Simulation summary

When C2 Hf1 Nb1 in P$\bar{6}$m2, #187 is calculated with GGA-PBEsol, the volume per atom is 11.9 Å^3/atom.
When Au1 Ca2 Ga1 O4 in P4/mmm, #123 is calculated with SevenNet-0 (machine-learned potential), the volume per atom is 13.6 Å^3/atom.
When wurtzite MgS in P63mc is calculated with PBEsol+SOC, the volume per atom is 22.5 Å^3/atom. Experimentally, MgS (Fm-3m) has a volume of 17.61 Å³/atom (diffraction).
When As1 Ga4 Sb3 in Cm, #8 (at 0.5 GPa) is calculated with PET-OMat-S (machine-learned potential), the volume per atom is 28.1 Å^3/atom.
When Pb2 Se3 Sn4 Te3 in P2/m, #10 is calculated with DFT-LDA, the volume per atom is 28.5 Å^3/atom.
When HfGe3O8 in C2/m is calculated with CHGNet 0.3.0 (machine-learned potential), the volume per atom is 10.5 Å^3/atom.
We ran GGA-PBE on beta-brass (CuZn) in Pm$\bar{3}$m, #221 and found that its volume per atom is 13.1 Å^3/atom. As measured, CuZn (Pm-3m) has a volume of 12.77 Å³/atom (diffraction).
When K1 Li1 Nb1 O6 Ta1 in R3, #146 is calculated with MACE-MPA-0 (machine-learned potential), the volume per atom is 13.2 Å^3/atom.
We ran optB88-vdW on Si2 Sn1 in I4/mmm, #139 (remark: doubtful: it relaxed to a cell whose proportions differ from the given one's by over 8%) and found that its volume per atom is 23.0 Å^3/atom.
We ran GGA-PBEsol on disodium sulfide (Na$_{2}$S) in P6$_{3}$/mmc, #194 and found that its volume per atom is 20.0 Å^3/atom. Experimentally, Na2S (Fm-3m) has a volume of 23.39 Å³/atom (diffraction).
We ran PBE+U on Cr1 Cu1 F5 in Pnma, #62 and found that its volume per atom is 13.7 Å^3/atom.
When N3 Sc2 Y1 in Cmcm, #63 is calculated with PET-OMat-S (machine-learned potential), the volume per atom is 14.8 Å^3/atom.